Computed values

With DFT (r2SCAN), we obtain for Y2CuHfO6 (No. 12) a ρ_calc of 6.57 g/cm³, a decomposition energy (negative if stable) of 53 meV per atom and a cohesive energy of the solid of 6.76 eV atom⁻¹.
With DFT (r2SCAN), we obtain for ordered Hg0.25Zn0.75S (No. 31) a formation energy from the elements of -0.78 eV atom⁻¹.
With r2SCANh, we obtain for GaAlO3 (R32) a computed minimum direct band gap of 6.03 eV, a ρ_calc of 5.35 g/cm³ and a decomposition energy (negative if stable) of 21 meV per atom. In the lab, GaAlO3 (alloy, R-3c) shows a band gap of 6.45 eV (film, XPS energy-loss onset).
With r2SCAN+rVV10, we obtain for Zr2Se5 (No. 59) a ρ_calc of 5.37 g/cm³ and a cohesive energy of the solid of 4.94 eV atom⁻¹.
With r2SCAN+U, we obtain for AgMnSbO4F2 (P21/c) a V/N of 11.6 Å3/atom.
With DFT (r2SCAN), we obtain for CaSeO4 (No. 64) a V/N of 13.8 Å3/atom.
Calculations on the (112) surface of MgCoNi (Imma) with DFT (r2SCAN) yield a specific surface energy of 1.90 J m-2.
With DFT (r2SCAN), we obtain for Li2TcI6 (No. 162) a ρ_calc of 4.99 g/cm³ and a cohesive energy of the solid of 2.55 eV atom⁻¹.
With DFT (r2SCAN), we obtain for the Y2Fe3RhGe4(001) surface (No. 115) a specific surface energy of 1.39 J m-2.
Calculations on CuCo2O3 (No. 160) with r2SCAN+U yield a computed VBM–CBM gap of 1.55 eV.
With DFT (r2SCAN), we obtain for the TiWN2(10-13) surface (No. 194) an E_vac − EF of 3.44 eV.
With DFT (r2SCAN), we obtain for Sr3AlWN5 (P-1) a ρ_calc of 5.36 g/cm³, a decomposition energy (negative if stable) of 76 meV per atom and a cohesive energy of the solid of 5.29 eV atom⁻¹.